Simulation summary

At the r2SCAN+rVV10 level, monoclinic WPtSe₄ (P2/m) (1 GPa) shows a density of states within about 0.2 eV of the Fermi level of 0.515 states/eV per atom.
At the PBE level, monoclinic In₂Ga₃AlAs₆ (Cm) shows a volume of 25.8 Å³ per atom.
According to PBE, orthorhombic TiTaGe₂ (Pmm2) ((001) plane strained biaxially by +3.6%) has a density of states within about 0.2 eV of the Fermi level of 0.500 states/eV per atom and a mean Fermi velocity of 5.687 10⁵ m/s.
At the RPBE level, rhombohedral Mn₂SSe (R3̄m) (alternating spin-up and spin-down (101̄0) planes) (remark: doubtful: it includes the strain energy of another functional's geometry) shows an energy relative to the ferromagnetic start of -47.00 meV per Mn atom.
According to LDA, CsCl-type AgZn has a volume of 14.5 Å³ per atom. Experiment gives AgZn (Pm-3m) a volume of 15.72 Å³/atom (diffraction).
According to PBE, D022 ZrAl₃ has a lowest optical phonon at the zone centre (negative if imaginary) of 126.4 cm⁻¹.
According to r2SCAN, tetragonal Ta₂Ni (I4/mcm) (in the unit cell of Zr₂Ni) has a density of states within about 0.2 eV of the Fermi level of 1.038 states/eV per atom.
At the PBEsol level, GeSiO4 (P21) (+3% uniaxial strain along [100]) shows a volume of 15.2 Å³ per atom.
At the r2SCAN+D3(BJ) level, BiSb3Se3Te3 (R3m) (at 4.5 GPa) shows a lattice constant a of 4.088 Å, a lattice constant c of 57.02 Å, a density of 7.206 g/cm³, a mean distance to the nearest neighbour of 2.912 Å, a shortest distance from Se to its first shell of neighbours of 2.784 Å and a longest distance from Se to its first shell of neighbours of 3.023 Å.
At the SevenNet-0 (machine-learned potential) level, tetragonal WAl₄ (I4/m) ((100) plane strained biaxially by -1.2%) shows a volume of 15.1 Å³ per atom.
According to LDA, orthorhombic MgPd₃ (Cmmm) has a computed band gap of 0.00 eV.
At the r2SCAN level, rutile HfO₂ (P4₂/mnm) shows a volume of 12.6 Å³ per atom. In the lab, HfO2 (P21/c) shows a volume of 11.53 Å³/atom (diffraction).
At the PBE+D3(BJ) level, SnSi4C5 (P3m1) (+0.5% biaxial strain in the (11-20) plane) shows a computed band gap of 0.58 eV.
At the HSE06@PBE level, monoclinic ZnSnO₂ (Pm) (in the unit cell of CdSnO₂) shows a computed band gap of 1.44 eV.
According to r2SCAN, tetragonal Fe₂Co₃Pt₃ (P4̄m2) has a density of states within about 0.2 eV of the Fermi level of 0.609 states/eV per atom, a spin polarisation near the Fermi level of -56.71 % and a largest spin moment on one atom of 3.278 μB.
At the MACE-MPA-0 (machine-learned potential) level, orthorhombic BaZrNi₈Sn₂ (Cmmm) shows a bulk modulus of 120 GPa.